Computed values

r2SCAN gives the (100) surface of Mg5Rh6Ge in Immm a surface energy of 1.72 J/m².
HSE06 gives FHfN in No. 14 a volume of 12.5 Å³ per atom.
r2SCAN gives the (001) surface of Pr2MgIr2 in Immm (remark: on (001), nearest to Ir and Mg) a barrier to splitting adsorbed CO2 in r2SCAN of 0.49 eV, an energy of CO2's fragments side by side in r2SCAN of -3.19 eV and a transition-state energy for splitting CO2 in r2SCAN of -2.33 eV.
RPBE predicts that the (101) surface plane of MnB4 (manganese tetraboride) in No. 58 has an adsorption energy of N by RPBE of -0.62 eV.
r2SCAN predicts that Sc2Mo3Ge4 in Pnma has a formation energy of -0.57 eV per atom.
r2SCAN+rVV10 gives neutral Vac_Cu in AsCu3Te4 in No. 121 a change of the net moment by a vacancy of 0.00 μB.
In experiments on NiSn (phase not stated), the formation enthalpy is -62.7 kJ/mol (298 K). r2SCAN gives NiSn in No. 59 a formation energy of 0.00 eV per atom.
r2SCAN+rVV10 predicts that the (013) surface plane of BaLa2MgO5 in No. 71 (remark: about 0.4 eV less on a face of like energy) has a semilocal electron affinity of 1.96 eV and a semilocal ionisation energy of 4.92 eV.
When LiNaTe (Pnma) is measured, the volume is 25.07 Å³/atom (diffraction). r2SCAN+rVV10 predicts that LiNaTe in No. 129 has a volume of 24.6 Å³ per atom.
r2SCAN gives the (51-2) surface plane of Er3Ga4Zn7 in No. 12 a surface energy of 1.24 J/m².
In the lab, ZrO2 (monoclinic, P21/c) shows a cohesive energy of 7.63 eV per atom (atomization enthalpy at 298 K, thermochemical cycle). In the lab, ZrO2 (phase not stated) shows a density of 6.1 g/cm³ (ceramic, approximate value). r2SCAN gives ZrO2 (zirconia) in No. 29 a density of 5.99 g/cm³, an energy above competing phases of 17 meV/atom and a cohesive energy of 7.52 eV/atom.
r2SCAN+rVV10 gives CuScSe2 in No. 12 a formation energy of -1.29 eV per atom.